DFT results

germanium carbide (P63/mmc, no. 194), at 0.5 GPa by GFN1-xTB (tight binding) (remark: doubtful: it relaxed to a cell whose proportions differ from the given one's by over 8%) => calculated band gap Eg 1.6 eV
Ca2AsCl (P3m1) by HSE06@PBE => calculated band gap Eg 2.4 eV
AlGaN2 (Cm, no. 8), (100) biaxial strain, ε = -1.2% by HSE06@PBE => calculated band gap Eg 4.2 eV
magnesium hafnate (Cmce, no. 64) by LDA => calculated band gap Eg 3.1 eV
Hf2KLaO6 (Amm2, no. 38) by r2SCAN => calculated band gap Eg 4.1 eV
C3HfNbTa (P3m1, no. 156) by WC => calculated band gap Eg 0.0 eV
HfSi4TaV2 (Pmmm, no. 47) by RPBE => calculated band gap Eg 0.0 eV
titanium trifluoride, isolated sheet, strained +1% along both in-plane axes by HSEsol => calculated band gap Eg 2.7 eV
NaReO4 (I41/a) by PBEsol0 => calculated band gap Eg 5.9 eV
HfMo2N6W3 (C2/m, no. 12), at 4 GPa by PW91 => calculated band gap Eg 0.0 eV
LiCaF3 (Cmcm) by HSE06@PBE => calculated band gap Eg 8.8 eV
NiRu (Pm-3m, no. 221) by RPBE => calculated band gap Eg 0.0 eV
spinel ZnIn2O4 (Fd-3m) by PBE => calculated band gap Eg 1.2 eV
scandium fluoride (Pm-3m, no. 221) by PBEsol => calculated band gap Eg 6.2 eV
AlCu2GaS4 (I-4, no. 82), (001) biaxial strain, ε = -2% by PBE0 => calculated band gap Eg 3.2 eV
Al2O6ScY (P-3m1, no. 164), (0001)-plane biaxial strain: -3%, cell clamped out of plane by PBEsol => calculated band gap Eg 4.1 eV
Cd4SSeTe2 (P3m1, no. 156) by HSE06 => calculated band gap Eg 0.7 eV
GaInN2 (P3m1, no. 156) by GW (G₀W₀@PBE) => calculated band gap Eg 0.8 eV; vs expt.: In0.5Ga0.5N (alloy, wurtzite, P63mc): band gap = 1.75 eV (film, 295 K, optical absorption)
2H delafossite copper gallium oxide by HSE06 => calculated band gap Eg 2.7 eV; vs expt.: CuGaO2 (delafossite): optical gap = 3.6 eV (direct absorption edge)
lead selenide, isolated sheet by PBEsol => calculated band gap Eg 1.1 eV
anti-CdI2-type dititanium oxide, (0001) biaxial strain, ε = -3% by PBEsol => calculated band gap Eg 0.0 eV
cesium bismuth molybdate (P-3m1, no. 164), fixed CsInMo2O8 cell by PBEsol => calculated band gap Eg 3.3 eV
HfSSeTe2Ti, isolated sheet by PBEsol => calculated band gap Eg 0.0 eV
wurtzite magnesium telluride, (0001) biaxial strain, ε = +1% by PBE => calculated band gap Eg 2.3 eV; vs expt.: unstrained MgTe (β, wurtzite, P63mc): band gap = 3.49 eV (direct)
Mo2S7SeW2 (Cm, no. 8) by GFN1-xTB (tight binding) => calculated band gap Eg 1.8 eV
KO2Sc (R-3m, no. 166), (0001) biaxial strain, ε = +1.6% by GW (G₀W₀@PBE) => calculated band gap Eg 5.8 eV
BiGe2SbSe5 (R3m, no. 160) by PBEsol => calculated band gap Eg 0.0 eV
BiCl4I4Sb (Pmmm, no. 47), fixed SbNbCl4I4 cell by PBE+D3(BJ) => calculated band gap Eg 0.0 eV
anatase titanium dioxide (I41/amd, no. 141), uniaxially strained by +2.4% along [001] by LDA => calculated band gap Eg 2.2 eV; vs expt.: unstrained TiO2 (anatase, I41/amd): band gap = 3.2 eV
half-Heusler AuScSn by PBE (remark: doubtful: the gap is so narrow that the bands may be crossed or inverted) => calculated band gap Eg 0.1 eV
Ag2Cu3NiSn2 (R3m, no. 160), at 1.5 GPa by AM05 => calculated band gap Eg 0.0 eV
HfTe4W (P3m1, no. 156), at 6 GPa by optB86b-vdW => calculated band gap Eg 0.0 eV